{"formula": "WCu6Sn", "sg": "P4/mmm", "case": "on the lattice of WRh6Sn", "xc": "DFT-PBEsol", "density of states within about 0.2 eV of the Fermi level [states/eV per atom]": 0.679}
{"formula": "monoclinic NaLi3Sr2Se4", "sg": "Cm", "xc": "r²SCAN+rVV10", "volume [Å³/atom]": 24.1}
{"formula": "orthorhombic Ga4AlP4Sb", "sg": "Imm2", "case": "biaxial ε_∥ = -1%, (001) plane", "xc": "GFN1-xTB (tight binding)", "lowest optical phonon at the zone centre (negative if imaginary) [cm⁻¹]": 35.28}
{"formula": "orthorhombic NiCuGa", "sg": "Amm2", "xc": "r²SCAN+rVV10", "density of states within about 0.2 eV of the Fermi level [states/eV per atom]": 0.363}
{"formula": "rhombohedral CdTlPSe", "sg": "R3m", "xc": "DFT-r2SCAN", "formation energy [eV/atom]": -0.28}
{"formula": "cubic Sn3Si5", "sg": "P-43m", "xc": "DFT-PBEsol", "elastic constant C44 [GPa]": 51.61, "Poisson's ratio (Hill average)": 0.246, "Vickers hardness (empirical estimate) [GPa]": 6.309, "longitudinal speed of sound in a polycrystal [km/s]": 5.486, "transverse speed of sound in a polycrystal [km/s]": 3.185, "elastic Debye temperature [K]": 359.7}
{"formula": "GeS2", "sg": "I-42d", "case": "+2.4% uniaxial strain along [110]", "xc": "DFT-HSE06", "volume [Å³/atom]": 24.8, "experiment": "unstrained GeS2 (I-42d): volume = 22.88 Å³/atom (diffraction)"}
{"formula": "FeZn2Cu", "sg": "P4/mmm", "xc": "DFT-r2SCAN", "volume [Å³/atom]": 12.5}
{"formula": "IrPt2Al3", "sg": "Cmmm", "xc": "DFT-PBEsol", "formation energy [eV/atom]": -0.91}
{"formula": "monoclinic PbSn2ZnSe2S2", "sg": "Cm", "xc": "DFT (LDA)", "volume [Å³/atom]": 24.8}
{"formula": "tetragonal Ir2GaAl", "sg": "P4/mmm", "xc": "DFT (LDA)", "remark": "without LO-TO splitting", "highest zone-center phonon frequency [cm-1]": 378}
{"formula": "Cu3Au-type Ni3Sn", "xc": "DFT-PBEsol", "remark": "without LO-TO splitting", "highest zone-center phonon frequency [cm-1]": 262}
{"formula": "Ta4VN5", "sg": "P-6m2", "xc": "SevenNet-l3i5 (machine-learned potential)", "volume [Å³/atom]": 10.7}
{"formula": "CsCl-type RhIn", "sg": "Pm-3m", "case": "-1.6% biaxial strain in the (110) plane", "xc": "DFT-PBEsol", "density of states within about 0.2 eV of the Fermi level [states/eV per atom]": 0.561, "mean Fermi velocity [10⁵ m/s]": 4.197, "energy relative to the unstrained cell [meV/atom]": 6.956, "mean in-plane stress, positive in tension [GPa]": -4.632}
{"formula": "rhombohedral Ba2AuN", "sg": "R3m", "xc": "DFT (LDA)", "hole mass (harmonic mean over directions) [m_e]": 0.719}
{"formula": "rhombohedral Hf3Ge3N8", "sg": "R-3m", "case": "biaxial ε_∥ = -1.5%, (11-20) plane", "xc": "DFT-r2SCAN", "lattice constant c [Å]": 15.11, "density [g/cm³]": 8.947, "mean distance to the nearest neighbour [Å]": 2.020, "shortest distance from Hf to its first shell of neighbours [Å]": 1.997, "longest distance from Hf to its first shell of neighbours [Å]": 2.148, "strain normal to the (11-20) plane [%]": 1.377}
{"formula": "orthorhombic CsSnH", "sg": "Ama2", "xc": "DFT-HSE06", "calculated band gap [eV]": 1.08}
{"formula": "HfGa5", "sg": "Cmmm", "xc": "PET-MAD-S 1.6 (machine-learned potential)", "volume [Å³/atom]": 17.0}
{"formula": "rhombohedral NiSiO3", "sg": "R-3", "case": "at the lattice parameters of NiGeO3", "xc": "MACE-MPA-0 (machine-learned potential)", "lowest optical phonon at the zone centre (negative if imaginary) [cm⁻¹]": 133.7}
{"formula": "GeTe2", "sg": "Fdd2", "case": "+1.5% biaxial strain in the (001) plane", "xc": "TASK", "calculated band gap [eV]": 1.33, "experiment": "GeTe2 (cubic): optical gap = 0.7 eV (film, annealed at 200 °C, crystallised, some Te-Te bonds, Tauc plot)"}
{"formula": "orthorhombic Pb2HgSSe2", "sg": "Imm2", "xc": "PET-MAD-S 1.6 (machine-learned potential)", "formation energy [eV/atom]": -0.47}
{"formula": "rhombohedral ZnHfF6", "sg": "R-3", "case": "at the lattice parameters of ZnTiF6", "xc": "DD-r²SCANH+SOC", "calculated smallest direct gap [eV]": 12.63}
{"formula": "chalcopyrite AgInS2", "case": "-1% uniaxial deformation along [100]", "xc": "DFT-r2SCAN", "energy relative to the unstrained cell [meV/atom]": 0.187, "uniaxial stress, positive in tension [GPa]": -0.240}
{"formula": "GaBNP", "sg": "Pmc21", "xc": "DFT-r2SCAN", "shear modulus (Hill average) [GPa]": 112.1, "Young's modulus (Hill average) [GPa]": 275.6, "Poisson's ratio (Hill average)": 0.229, "Vickers hardness (empirical estimate) [GPa]": 16.93, "longitudinal speed of sound in a polycrystal [km/s]": 8.509}
{"formula": "orthorhombic TaMo3Ni2", "sg": "Fmm2", "xc": "EAM (force field)", "bulk modulus [GPa]": 248}
{"formula": "MgCd3B8", "sg": "P6/mmm", "xc": "DFT-HSE06", "density of states within about 0.4 eV of the Fermi level [states/eV per atom]": 0.166, "energy of mixing from MgB2 and CdB2 in the P6/mmm structure [meV/atom]": 6.782}
{"formula": "trigonal InCdGaF6", "sg": "P312", "case": "biaxial ε_∥ = +3.6%, (0001) plane", "xc": "G0W0+BSE", "refractive index at 589 nm with excitons": 1.632}
{"formula": "tetragonal Sc4ZrN4", "sg": "I4/m", "xc": "SevenNet-0 (machine-learned potential)", "bulk modulus [GPa]": 179}
{"formula": "orthorhombic Nb2Ta2CN2", "sg": "Imm2", "xc": "r²SCAN+SOC", "density of states within about 0.2 eV of the Fermi level [states/eV per atom]": 0.428}
{"formula": "BaCu2As2", "sg": "P4/nmm", "xc": "DFT-PBEsol", "lowest optical phonon at the zone centre (negative if imaginary) [cm⁻¹]": 52.48}
{"formula": "orthorhombic AuAl", "sg": "Pnma", "xc": "DFT-PBEsol", "lowest optical phonon at the zone centre (negative if imaginary) [cm⁻¹]": 52.08}
{"formula": "In2AlGaP2Sb2", "sg": "Pm", "xc": "DFT-HSE06", "calculated band gap [eV]": 0.72}